Computed values

1. molybdenum mononitride in P63/mmc, +1.6% (0001) biaxial strain: r2SCAN density of states within about 0.2 eV of the Fermi level 0.380 states/eV per atom, energy relative to the unstrained cell 11.11 meV/atom, mean in-plane stress, positive in tension 10.81 GPa
2. dimolybdenum carbide in Fd-3m: SevenNet-0 (machine-learned potential) volume 12.7 Å³/atom
3. silica in P6222: LDA computed band gap 5.64 eV; vs measured: SiO2 (amorphous): band gap 8.8 eV (photoconductivity threshold taken as the gap)
4. Li2CdZnF6 in R3, -0.5% (11-20) biaxial strain: vdW-DF2 mean electron effective mass 0.53 m_e
5. InBNSb in P-6m2: vdW-DF-cx (remark: without LO-TO splitting) highest zone-center phonon frequency 761 cm-1
6. Ge8SSe3Te4 in Pm: LDA hole mass (harmonic mean over directions) 0.272 m_e
7. CsKFe4As4 in Cmmm: MACE-MPA-0 (machine-learned potential) volume 21.0 Å³/atom
8. Sc4Y3N7 in Cm: PBEsol formation energy -1.94 eV/atom
9. CdHgTe2 in P3m1, uniaxial strain ∥ [11-20]: +1%: Stillinger-Weber (force field) energy relative to the unstrained cell 0.499 meV/atom, uniaxial stress, positive in tension 0.467 GPa
10. C36 NbCo2 in P63/mmc, 5 GPa: PBEsol volume 12.0 Å³/atom; vs measured: NbCo2 (Fd-3m) at ambient pressure: volume 12.95 Å³/atom (diffraction)
11. Li2AgAl3O6 in C2/m, -0.8% biaxial strain in the (001) plane: PBE lattice constant a 10.57 Å, lattice constant b 2.851 Å, lattice constant c 8.607 Å, density 4.399 g/cm³, mean distance to the nearest neighbour 1.997 Å, shortest distance from Al to its first shell of neighbours 1.881 Å
12. Bi2GaInS6 in P-6m2: PBE computed band gap 0.29 eV
13. InGa5N6 in Cm, +4.5% (001) biaxial strain: PET-OMAD-S (machine-learned potential) volume 12.7 Å³/atom
14. Ni8GeSi7 in Pm, +3% uniaxial strain along [100]: GFN1-xTB (tight binding) (remark: doubtful: it relaxed to a cell whose proportions differ from the given one's by over 8%) volume 13.9 Å³/atom
15. Sc2InN3 in Immm: PBE (remark: without LO-TO splitting) highest zone-center phonon frequency 532 cm-1
16. lead scandium tantalate in Pmm2: PBE computed smallest direct gap 2.785 eV
17. h-magnesium oxide: SevenNet-0 (machine-learned potential) formation energy -2.67 eV/atom; vs measured: MgO (Fm-3m): formation enthalpy -601.6 kJ/mol
18. BaSrHf2O6 in Fm-3m: MACE-MPA-0 (machine-learned potential) lowest optical phonon at the zone centre (negative if imaginary) -117.9 cm⁻¹
19. ScTi4TaGa8 in C2/m, uniaxial strain ∥ [001]: -2%: LDA density of states within about 0.4 eV of the Fermi level 0.677 states/eV per atom
20. CuGe2SnO5 in P3m1: rev-vdW-DF2 net magnetic moment 0.03 μB/atom
21. GeSiCSn in Cm, 20 GPa: PBEsol density of states within about 0.2 eV of the Fermi level 0.281 states/eV per atom
22. hafnium titanate in C2/m, +1.2% (001) biaxial strain: PBEsol mean in-plane stress, positive in tension 3.484 GPa
23. NaAgO in F-43m, -1% (001) biaxial strain: PBEsol density 5.680 g/cm³, mean distance to the nearest neighbour 2.407 Å, shortest distance from Na to its first shell of neighbours 2.407 Å, longest distance from Na to its first shell of neighbours 2.407 Å, strain normal to the (001) plane 0.576 %
24. rhombohedral bismuth ferrite in R3c: PET-OMat-S (machine-learned potential) volume 12.9 Å³/atom; vs measured: volume 12.48 Å³/atom (diffraction)
25. FeInO3 in R32, 4 GPa: r2SCAN+rVV10 net magnetic moment 0.00 μB/atom
26. Ba2NiVO6 in P4/mmm: LDA density of states within about 0.2 eV of the Fermi level 0.460 states/eV per atom, spin polarisation near the Fermi level -35.48 %, largest spin moment on one atom 0.258 μB
27. TiV2 in Fd-3m, uniaxial strain ∥ [111]: -0.75%: MEAM (force field) energy relative to the unstrained cell 0.462 meV/atom, uniaxial stress, positive in tension -1.318 GPa
28. titanium nitride: PBE volume 9.6 Å³/atom; vs measured: volume 9.51 Å³/atom (diffraction)
29. Ni4TiSiO8 in F-43m: RPBE (remark: doubtful: it includes the strain energy of another functional's geometry) formation energy -1.49 eV/atom
30. Cd4ZnO5 in R-3m: SevenNet-l3i5 (machine-learned potential) shear modulus (Hill average) 37.70 GPa, Young's modulus (Hill average) 103.4 GPa, elastic constant C11 176.1 GPa, elastic constant C12 115.7 GPa, elastic constant C13 103.5 GPa, elastic constant C33 206.3 GPa
31. CaZn3O4 in Amm2, -2% (010) biaxial strain: PBEsol volume 13.4 Å³/atom
32. aluminum phosphate in I-4, +2% (001) biaxial strain: LDA mean electronic relative permittivity 2.132, long-wavelength refractive index (mean over directions) 1.460, birefringence (extraordinary less ordinary index) -0.001; vs measured: unstrained AlPO4 (P3221): electronic permittivity 2.32 (in the basal plane, optical value quoted from Weber's handbook); unstrained AlPO4 (berlinite, hexagonal, P3121): refractive index 1.529 (at 589 nm)